{"formula": "cubic intermetallic TiRuRhAl", "sg": "No. 216", "case": "+1.2% isotropic strain within the (110) plane", "xc": "HSE06 hybrid DFT", "remark": "doubtful", "calculated band gap [eV]": 0.40}
{"formula": "trigonal Ga₃Al₃P₄Sb₂", "sg": "No. 156", "xc": "r2SCAN meta-GGA", "elastic Debye temperature [K]": 388.6}
{"formula": "triclinic ordered Al₀.₂₅Ga₀.₇₅P₀.₂₅As₀.₅Sb₀.₂₅", "sg": "No. 1", "xc": "HSE06 hybrid DFT", "volume [Å³ per atom]": 23.6}
{"formula": "tetragonal Fe₂CrCSn", "sg": "No. 123", "xc": "r2SCAN meta-GGA", "remark": "doubtful", "volume [Å³ per atom]": 12.4}
{"formula": "tetragonal intermetallic Pt₄Ni₅", "sg": "No. 139", "case": "-0.8% isotropic strain within the (001) plane", "xc": "BEEF-vdW", "calculated band gap [eV]": 0.00}
{"formula": "Al", "sg": "Im-3m", "case": "at 5 GPa", "lab value": "Al (Fm-3m) at ambient pressure: volume 16.60 Å³/atom (diffraction)", "xc": "EAM (force field)", "volume [Å³ per atom]": 14.7}
{"formula": "rhombohedral LuSiO", "sg": "No. 166", "case": "under +1.12% shear between [11-20] and [1-100]", "xc": "B3LYP", "calculated band gap [eV]": 1.82}
{"formula": "orthorhombic SrH₂F₄", "sg": "No. 70", "case": "with the lattice vectors of CaH₂F₄", "xc": "r2SCAN meta-GGA", "remark": "doubtful", "hole mass (harmonic mean over directions) [m_e]": 5.513}
{"formula": "VTi5C6", "sg": "C2/m", "xc": "PET-MAD-S 1.6 (machine-learned potential)", "bulk modulus [GPa]": 247}
{"formula": "Co2Au10InSn3", "sg": "Cm", "case": "spins ferromagnetic", "xc": "DFT-LDA", "net magnetic moment [μB per atom]": 0.13}
{"formula": "rhombohedral InGa₃BBi₅", "sg": "No. 160", "xc": "PET-MAD-S 1.6 (machine-learned potential)", "formation energy [eV per atom]": 0.21}
{"formula": "orthorhombic lead tin sulfide Pb₂SnS₃", "sg": "No. 59", "xc": "LAK", "remark": "doubtful: it includes the strain energy of another functional's geometry", "formation energy [eV per atom]": -0.66}
{"formula": "monoclinic ordered HfZr₀.₂₅Ti₀.₇₅O", "sg": "No. 8", "case": "+1.6% isotropic strain within the (010) plane", "xc": "r2SCAN meta-GGA", "lattice constant a [Å]": 10.26, "lattice constant b [Å]": 6.195, "lattice constant c [Å]": 7.493, "density [g/cm³]": 9.648, "mean distance to the nearest neighbour [Å]": 2.239, "shortest distance from O to its first shell of neighbours [Å]": 2.168}
{"formula": "monoclinic potassium sodium plutonium chloride KNaPuCl₆", "sg": "No. 8", "case": "+3% isotropic strain within the (001) plane", "xc": "HSE06 hybrid DFT", "net magnetic moment [μB per atom]": 0.44}
{"formula": "hexagonal intermetallic CuSn", "sg": "No. 191", "xc": "r2SCAN meta-GGA", "formation energy [eV per atom]": 0.12}
{"formula": "GaPO4", "sg": "I41/a", "case": "at 6 GPa", "lab value": "GaPO4 (P3121) at ambient pressure: volume 12.60 Å³/atom (173 K, diffraction)", "xc": "HSE06 hybrid DFT", "volume [Å³ per atom]": 10.4}
{"formula": "InAl3N3Sb", "sg": "P3m1", "xc": "HSE06 hybrid DFT", "remark": "doubtful: it includes the strain energy of another functional's geometry", "formation energy [eV per atom]": -0.98}
{"formula": "lithium niobite (LiNbO₂)", "case": "-2.4% axial strain in the [11-20] direction", "xc": "r2SCAN meta-GGA", "mean electron effective mass [electron masses]": 1.33}
{"formula": "trigonal Cr₄Zn₂CO", "sg": "No. 164", "xc": "GGA-PBEsol", "remark": "not the ground state; doubtful", "elastic constant C33 [GPa]": 356.3, "elastic constant C44 [GPa]": 125.9, "Poisson's ratio (Hill average)": 0.258, "longitudinal speed of sound in a polycrystal [km/s]": 6.954, "transverse speed of sound in a polycrystal [km/s]": 3.973, "elastic Debye temperature [K]": 600.5}
{"formula": "tetragonal Np", "sg": "No. 129", "xc": "SevenNet-l3i5 (machine-learned potential)", "lowest optical phonon at the zone centre (negative if imaginary) [cm⁻¹]": 39.87}
{"formula": "monoclinic platinum tantalum niobium telluride PtTaNbTe₆", "sg": "No. 8", "case": "-3% isotropic strain within the (001) plane", "xc": "HSE12s", "density of states within about 0.2 eV of the Fermi level [states/eV per atom]": 0.176}
{"formula": "PdNiSn", "sg": "P4/nmm", "xc": "GGA-PBEsol", "density of states within about 0.2 eV of the Fermi level [states/eV per atom]": 0.261}
{"formula": "WCr4", "sg": "I4/m", "xc": "GGA-PBEsol", "calculated band gap [eV]": 0.00}
{"formula": "K3SeO4F", "sg": "I4/mcm", "case": "+0.75% shear strain between [100] and [001]", "xc": "r2SCAN meta-GGA", "energy relative to the unstrained cell [meV/atom]": 0.073, "shear stress [GPa]": 0.189}
{"formula": "SiO2", "sg": "P6222", "lab value": "volume 13.23 Å³/atom (diffraction)", "xc": "SevenNet-0 (machine-learned potential)", "volume [Å³ per atom]": 14.0}
{"formula": "rhombohedral Mg₃Hg₄STe₆", "sg": "No. 160", "xc": "PET-OMAD-S (machine-learned potential)", "formation energy [eV per atom]": -0.46}
{"formula": "Zr4N3", "sg": "R3m", "case": "+1.6% biaxial strain in the (0001) plane", "xc": "r2SCAN meta-GGA", "remark": "doubtful: the average over energy may be far from the value at the Fermi level itself, and can even change the other way", "density of states within about 0.2 eV of the Fermi level [states/eV per atom]": 0.655}
{"formula": "tetragonal Pb₃In₂O₅Se", "sg": "No. 123", "xc": "r2SCAN meta-GGA", "volume [Å³ per atom]": 17.3}
{"formula": "rhombohedral ordered Mg₀.₅Zn₀.₅HfPt₂", "sg": "No. 166", "xc": "GGA-PBEsol", "density of states within about 0.2 eV of the Fermi level [states/eV per atom]": 0.489}
{"formula": "triclinic copper zirconium fluoride CuZrF₆", "sg": "No. 2", "xc": "r2SCAN meta-GGA", "density [g/cm³]": 3.990, "mean distance to the nearest neighbour [Å]": 1.951, "lattice constant a [Å]": 5.164, "lattice constant b [Å]": 5.209, "lattice constant c [Å]": 5.513, "mean distance from the Zr site to its 6 nearest neighbours [Å]": 2.021}
{"formula": "tetragonal intermetallic Tl₅Sn₃", "sg": "No. 123", "xc": "GGA-PBEsol", "lowest optical phonon at the zone centre (negative if imaginary) [cm⁻¹]": 13.33}
{"formula": "CaCu2O3", "sg": "Cmmm", "xc": "MACE-MPA-0 (machine-learned potential)", "lowest optical phonon at the zone centre (negative if imaginary) [cm⁻¹]": 22.47}